First-principles data

We ran r²SCAN+rVV10 on rs-Al₀.₆₇Sc₀.₃₃N with 16.7 cation% Lu (stress-free, one quasi-random Al24Sc16Lu8N48 cell) (remark: not checked against measurements) and found that its unit-cell parameter a is 4.344 angstrom. When Lu₅Ni₂In₄ (No. 55) (axes c < a < b) is calculated with DFT (r2SCAN), the a-axis lattice constant is 7.789 angstrom, the b-axis lattice constant is 17.539 angstrom and the lattice parameter c is 3.508 angstrom. When Zr₅Sn₃ (No. 193) is calculated with DFT (r2SCAN), the a-axis lattice constant is 8.520 angstrom and the lattice parameter c is 5.799 angstrom. Experiment gives it a = 8.461, c = 5.777 Å (hexagonal Mn5Si3-type, powder XRD Rietveld refinement). We ran DFT (PBEsol) on Ti₃B₄ (No. 71) and found that its a-axis lattice constant is 3.0218 angstrom, its b-axis lattice constant is 3.2272 angstrom and its lattice parameter c is 13.6494 angstrom. As measured, it has a = 3.259, b = 13.73, c = 3.032 Å (powder X-ray diffraction, on the paper's own axes). When h-BN-like AlN with 33.3% Gd substitution on the cation sublattice, layers constrained to be planar (clamped to the wurtzite phase's (0001) plane at 0% biaxial strain, one quasi-random Al32Gd16N48 cell) is calculated with DFT (PBEsol) (remark: not checked against measurements), the unit-cell parameter a is 3.354 angstrom and the lattice constant c is 5.010 angstrom. We ran DFT (r2SCAN) on PdSb2 (Pa-3) and found that its a-axis lattice constant is 6.524 angstrom. As measured, it has a = 6.464 Å (pyrite-type cubic, 300 K, powder X-ray diffraction). We ran DFT (PBEsol) on wurtzite Ga0.75Sc0.25N with Y on 8.33% of the cation sites (stress-free, one quasi-random Ga32Sc12Y4N48 cell) (remark: not checked against measurements) and found that its unit-cell parameter a is 3.327 angstrom and its lattice constant c is 5.199 angstrom. When Li-Nb codoped zincblende GaN with 12.5% and 12.5% of the cations replaced, respectively (stress-free, one quasi-random Ga36Li6Nb6N48 cell) is calculated with DFT (PBEsol) (remark: not checked against measurements), the unit-cell parameter a is 4.545 angstrom. When nitrogen-doped polar orthorhombic ZrO₂ (space group Pca2_1), N on 3.12% of anion sites, compensating V_O on 1.56% of O sites ((111) film at -2% biaxial strain, Zr32O61N2 cell) is calculated with r²SCAN+rVV10 (remark: not checked against measurements), the unit-cell parameter a is 5.221 angstrom, the unit-cell parameter b is 5.041 angstrom and the lattice constant c is 5.070 angstrom. We ran r²SCAN+rVV10 on perovskite CaTiO3 with 1 Si for Ti in 8 formula units (stress-free, space group P-1, pseudocubic axes a ≤ b ≤ c) (remark: not checked against measurements) and found that its cell parameter a is 3.777 angstrom, its b lattice parameter is 3.782 angstrom, its lattice parameter c is 3.785 angstrom, its formula-unit volume is 54.05 Å³, its average bond angle at the anions bridging octahedra is 156.2 ° and its greatest deviation of any interaxial angle from 90° is 0.6 °. When polar orthorhombic (Pca21) HfO2 with In on 6.25% of the cation sites and compensating vacancies on 1.56% of the O sites (stress-free, one quasi-random Hf30In2O63 cell) is calculated with DFT (LDA) (remark: not checked against measurements), the unit-cell parameter a is 5.184 angstrom, the unit-cell parameter b is 4.987 angstrom and the lattice constant c is 5.017 angstrom. We ran DFT (r2SCAN) on h-BN-like GaN with 41.7% Sc substitution on the cation sublattice, layers constrained to be planar (clamped to the wurtzite phase's (0001) plane at 0% biaxial strain, one quasi-random Ga28Sc20N48 cell) (remark: not checked against measurements) and found that its unit-cell parameter a is 3.337 angstrom and its lattice constant c is 4.816 angstrom. When ScIr3B4 (P63/m) is calculated with DFT (r2SCAN), the a-axis lattice constant is 7.581 angstrom and the lattice parameter c is 3.457 angstrom. Experimentally, it has a = 7.576, c = 3.442 Å (diffraction). When calcium-doped wurtzite ZnO (8.33% of cation sites) ((0001) film at +2% biaxial strain, one quasi-random Zn44Ca4O48 cell) is calculated with DFT (LDA) (remark: not checked against measurements), the unit-cell parameter a is 3.295 angstrom and the lattice constant c is 5.035 angstrom. We ran hybrid DFT (HSE06) on polar orthorhombic (Pca21) ZrO2 with Ge on 3.12% of the cation sites and uncompensated vacancies on 1.56% of the O sites (stress-free, one quasi-random Zr31GeO63 cell) (remark: not checked against measurements) and found that its unit-cell parameter a is 5.277 angstrom, its unit-cell parameter b is 5.052 angstrom and its lattice constant c is 5.097 angstrom. When wurtzite Al0.83Sc0.17N with Gd on 4.17% of the cation sites (stress-free, one quasi-random Al38Sc8Gd2N48 cell) is calculated with hybrid DFT (HSE06) (remark: not checked against measurements), the unit-cell parameter a is 3.211 angstrom and the lattice constant c is 5.038 angstrom. When wurtzite AlN with La on 33.3% of the cation sites ((0001) film at 0% biaxial strain, one quasi-random Al32La16N48 cell) is calculated with DFT (r2SCAN) (remark: not checked against measurements), the unit-cell parameter a is 3.386 angstrom and the lattice constant c is 5.410 angstrom. When polar orthorhombic (Pca21) ZrO2 with Sr on 3.12% of the cation sites and compensating vacancies on 1.56% of the O sites ((111) film at -1% biaxial strain, one quasi-random Zr31SrO63 cell) is calculated with DFT (r2SCAN) (remark: not checked against measurements), the unit-cell parameter a is 5.273 angstrom, the unit-cell parameter b is 5.059 angstrom and the lattice constant c is 5.104 angstrom. When the 180° DW on (10-10) in wurtzite-type Al₀.₉₂₆Y₀.₀₃₇B₀.₀₃₇N (the zigzag inversion boundary IDB*, one random arrangement of 216 sites) is calculated with r²SCAN+rVV10, the single-domain lattice constant a is 3.112 angstrom and the single-domain lattice parameter c is 4.967 angstrom. We ran DFT (r2SCAN) on Sc-doped polar orthorhombic Hf₀.₅Zr₀.₅O₂ (Pca2₁) with Sc on 6.25% of cation sites and charge-compensating vacancies on 1.56% of O sites ((111) film at +1% biaxial strain, one quasi-random Hf15Zr15Sc2O63 cell) (remark: not checked against measurements) and found that its unit-cell parameter a is 5.276 angstrom, its unit-cell parameter b is 5.067 angstrom and its lattice constant c is 5.111 angstrom. We ran r²SCAN+rVV10 on LaLuO₃ (perovskite) (stress-free, space group Pnma, pseudocubic axes a ≤ b ≤ c) and found that its cell parameter a is 4.150 angstrom, its b lattice parameter is 4.151 angstrom, its lattice parameter c is 4.151 angstrom and its formula-unit volume is 71.48 Å³. When wurtzite ZnO co-doped with Na (8.33% of cation sites) and Ga (8.33% of cation sites) (stress-free, one quasi-random Zn40Na4Ga4O48 cell) is calculated with hybrid DFT (HSE06) (remark: not checked against measurements), the unit-cell parameter a is 3.272 angstrom and the lattice constant c is 5.243 angstrom. We ran r²SCAN+rVV10 on perovskite (SrTiO₃)_8 containing 1 substitutional Sn at Ti positions (stress-free, space group R3, pseudocubic axes a ≤ b ≤ c) (remark: not checked against measurements) and found that its cell parameter a is 3.917 angstrom, its b lattice parameter is 3.917 angstrom, its lattice parameter c is 3.917 angstrom, its formula-unit volume is 60.08 Å³, its average bond angle at the anions bridging octahedra is 169.5 ° and its greatest deviation of any interaxial angle from 90° is 0.1 °. We ran DFT (PBEsol) on Be-doped polar orthorhombic ZrO₂ (Pca2₁) with Be on 3.12% of cation sites and charge-compensating vacancies on 1.56% of O sites (stress-free, one quasi-random Zr31BeO63 cell) (remark: not checked against measurements) and found that its unit-cell parameter a is 5.253 angstrom, its unit-cell parameter b is 5.069 angstrom and its lattice constant c is 5.064 angstrom. We ran DFT (LDA) on wurtzite AlN co-doped with Zn (12.5% of cation sites) and Ge (12.5% of cation sites) (stress-free, one quasi-random Al36Zn6Ge6N48 cell) (remark: not checked against measurements) and found that its unit-cell parameter a is 3.105 angstrom and its lattice constant c is 5.007 angstrom. We ran DFT (PBEsol) on rs-GaN with 4.17 cation% Sb (stress-free, one quasi-random Ga46Sb2N48 cell) (remark: not checked against measurements; an electronic state is unsure) and found that its unit-cell parameter a is 4.260 angstrom. We ran DFT (PBEsol) on wurtzite AlN with B on 4.17% of the cation sites and Gd on 4.17% of the cation sites (stress-free, one quasi-random Al44B2Gd2N48 cell) (remark: not checked against measurements) and found that its unit-cell parameter a is 3.120 angstrom and its lattice constant c is 4.989 angstrom. When polar orthorhombic (Pca21) HfO2 with Sr on 6.25% of the cation sites and compensating vacancies on 3.12% of the O sites ((001) film at 0% biaxial strain, one quasi-random Hf30Sr2O62 cell) is calculated with DFT (PBEsol) (remark: not checked against measurements), the unit-cell parameter a is 5.254 angstrom, the unit-cell parameter b is 5.023 angstrom and the lattice constant c is 5.093 angstrom. When chromium-doped wurtzite AlN (33.3% of cation sites) (stress-free, one quasi-random Al32Cr16N48 cell) is calculated with DFT (LDA) (remark: not checked against measurements), the unit-cell parameter a is 3.113 angstrom and the lattice constant c is 4.916 angstrom. When TiO₂:Al,H (rutile, 1 Al_Ti + 1 H_i in 8 f.u.) (lowest arrangement found, (110) film clamped to the lattice of SnO2, space group P1, the ideal rutile cell's axes a ≤ b) is calculated with DFT (PBEsol) (remark: not checked against measurements), the cell parameter a is 4.551 angstrom, the b lattice parameter is 4.616 angstrom, the lattice parameter c is 3.211 angstrom, the formula-unit volume is 33.65 Å³ and the greatest deviation of any interaxial angle from 90° is 3.9 °. We ran r²SCAN+rVV10 on wurtzite Al₀.₆₇Sc₀.₃₃N co-doped with Zn (8.33% of cation sites) and Ti (8.33% of cation sites) (stress-free, one quasi-random Al24Sc16Ti4Zn4N48 cell) (remark: not checked against measurements) and found that its unit-cell parameter a is 3.304 angstrom and its lattice constant c is 4.968 angstrom. We ran DFT (PBEsol) on wurtzite Al0.75Sc0.25N with Ga on 16.7% of the cation sites ((0001) film at +3% biaxial strain, one quasi-random Al28Sc12Ga8N48 cell) (remark: not checked against measurements) and found that its unit-cell parameter a is 3.329 angstrom and its lattice constant c is 4.874 angstrom.